{"formula": "spinel ferrous chromite", "xc": "B3LYP", "spin moment of Fe [μB]": 3.32, "spin moment of Cr [μB]": 2.47}
{"formula": "FeGe(OH)6", "sg": "P1", "xc": "BLYP", "spin moment of Fe [μB]": 3.43}
{"formula": "B20 FeGe", "sg": "P213", "xc": "PBE+D3", "spin moment of Fe [μB]": 1.12, "experimental value": "ordered moment 1 μB (cubic B20, for Fe, quoted from earlier work)"}
{"formula": "Fe2LuO4", "sg": "R-3m", "xc": "r²SCAN+D3", "remark": "D3 may have made this false", "spin moment of Fe [μB]": 3.54}